Computed values

| formula | symmetry | system | method | remark | result | experimental value |
|---|---|---|---|---|---|---|
| MgMn2Rh3 | No. 123 | neutral rhodium vacancy defect (14-fold site), 24 atoms per supercell | DFT (PBEsol) | - | density of states within about 0.4 eV of the Fermi level 0.961 states/eV per atom; spin polarisation near the Fermi level 51.01 %; net spin moment of the cell 29.68 μB; largest spin moment on one atom 3.291 μB | - |
| Hf2MnRh(110) surface | No. 123 | 11.2 Å thin film | DFT (PBEsol) | - | density of states within about 0.2 eV of the Fermi level 0.688 states/eV per atom; spin polarisation near the Fermi level -47.41 %; largest spin moment on one atom 2.170 μB | - |
| ZrWMo2S8 | No. 156 | lanthanum-on-zirconium substitution, substituted fraction x = 1/4 | rVV10 | - | substitution energy 2.15 eV | - |
| GaAl5P2As4 | No. 156 | neutral aluminum vacancy defect (site 2 of 5), 48 atoms per supercell | DFT (r2SCAN) | - | mean outward shift of the defect site's first shell of neighbours -0.032 Å; largest shift of a host atom 0.041 Å | - |
| Fe11Si5 | No. 221 | lead-on-silicon substitution (site 3 of 3), substituted fraction x = 1/10 | PBEsol+DMFT | - | largest lasting moment of a d shell in the paramagnet 2.380 μB; largest instantaneous moment of a d shell 2.627 μB | - |
| Ta | P63/mmc | (0001) surface, 5.0 Å film | hybrid DFT (HSE06) | - | work function 3.24 eV | Ta (Im-3m): work function 4.2 eV (average value) |
| Sc3AgAl3Ge2 | No. 157 | neutral antisite scandium on the aluminum sublattice, pure-element reservoirs, 27-atom supercell | hybrid DFT (HSE06) | doubtful: it includes the strain energy of another functional's geometry | formation energy 0.28 eV | - |
| Zr2CrN3 | Immm | (010) surface, 9.0 Å film | r2SCAN+rVV10 | - | magnetic moment 0.45 μB/atom | - |
| La6Pd12PtZn4 | No. 38 | close dopant pair | hybrid DFT (HSE06) | - | density of states within about 0.4 eV of the Fermi level 0.324 states/eV per atom | - |
| KSrNb2O6 | No. 65 | nitrogen-on-oxygen substitution (site 1 of 2), substituted fraction x = 1/18 | DFT (PBEsol) | - | density of states within about 0.4 eV of the Fermi level 0.154 states/eV per atom | - |
| ScTiSi | No. 129 | - | DFT (PBEsol) | - | volume 17.6 Å³/atom | - |
| CaYCu2Ga4 | No. 38 | - | DFT (PBEsol) | - | volume 17.3 Å³/atom | - |
| Ca4MgZn3 | I4/mmm | - | DFT (r2SCAN) | - | calculated band gap 0.00 eV | - |
| NbWS3Se | - | neutral Se-on-S antisite (site 2 of 3) in a sheet, 36-atom cell | r2SCAN+SOC | - | density of states within about 0.4 eV of the Fermi level 0.406 states/eV per atom | - |
| CoPt3(110) surface | No. 47 | 8.8 Å thin film | DFT-LDA | - | work function 5.84 eV | - |
| La3RhIn3Si2 | P31m | neutral In-on-La antisite, 27-atom cell, from the pure elements | AM05 | doubtful: it includes the strain energy of another functional's geometry | formation energy 2.28 eV | - |
| Mg4Pt2InAl | No. 187 | cadmium-on-indium substitution, substituted fraction x = 1/4 | r2SCAN+SOC | - | substitution energy 0.63 eV | - |
| MnNi2S6 | C2/m | sheet, 1 layer | r2SCAN+rVV10 | - | mean distance to the nearest neighbour 2.259 Å; height between the outermost atoms 2.591 Å; lattice constant a 3.314 Å; lattice constant b 17.15 Å | - |
| Ti5Se4(110) surface | No. 87 | 20.3 Å thin film | r2SCAN+SOC | - | work function 3.56 eV | - |
| Ti5GeSb2(101) surface | No. 140 | 6.9 Å thin film | BEEF-vdW | - | density of states within about 0.2 eV of the Fermi level 1.318 states/eV per atom | - |
| ordered Hf0.5Zr0.5N | No. 12 | - | SevenNet-0 (machine-learned potential) | - | bulk modulus 258 GPa | - |
| 2H-cuprous aluminate | - | germanium-on-copper substitution, substituted fraction x = 1/8 | PET-OMat-S (machine-learned potential) | - | substitution energy 0.89 eV | - |
| Ti4Nb2CN5(100) surface | No. 12 | 4.5 Å thin film | r2SCAN+D3(BJ) | doubtful | density of states within about 0.2 eV of the Fermi level 0.476 states/eV per atom | - |
| CrAlF6 | No. 148 | neutral aluminum vacancy defect, 32 atoms per supercell | DFT (PBEsol) | - | net spin moment of the cell 9 μB; largest spin moment on one atom 2.489 μB | - |
| NaPrS2 | No. 166 | - | MACE-MPA-0 (machine-learned potential) | - | volume 25.4 Å³/atom | - |
| Cu2Bi2O2SSe | P4mm | sheet, 3 layers | HISS | - | calculated band gap 0.00 eV | bulk BiCuOS0.5Se0.5 (alloy, P4/nmm): band gap 0.89 eV (infrared diffuse reflectance) |
| MgTi5 | P-6m2 | (11-20) surface, 4.4 Å film | DFT (PBEsol) | - | calculated band gap 0.00 eV | - |
| Ca2Pd6Sb3(10-10) surface | No. 189 | 19.7 Å thin film | hybrid DFT (HSE06) | - | calculated band gap 0.00 eV | - |
| Mg2Ir2Ga | No. 127 | neutral antisite gallium on the magnesium sublattice, 40 atoms per supercell | DFT (r2SCAN) | - | mean outward shift of the defect site's first shell of neighbours -0.017 Å; largest shift of a host atom 0.159 Å | - |
| Fe4NiGa2 | No. 166 | neutral antisite nickel on the iron sublattice (next to 7 Fe, 4 Ga and 3 Ni), 28 atoms per supercell | DFT (PBEsol) | - | density of states within about 0.4 eV of the Fermi level 0.576 states/eV per atom; spin polarisation near the Fermi level -6.74 %; net spin moment of the cell 32.28 μB; largest spin moment on one atom 2.308 μB | - |
| Rh3Ni4 | No. 139 | - | DFT-LDA | - | magnetic moment 0.45 μB/atom | - |
| IrCuAl2 | Fm-3m | Pb substituting for Al, 1 in 16 | r2SCAN+SOC | doubtful | substitution energy 3.54 eV | - |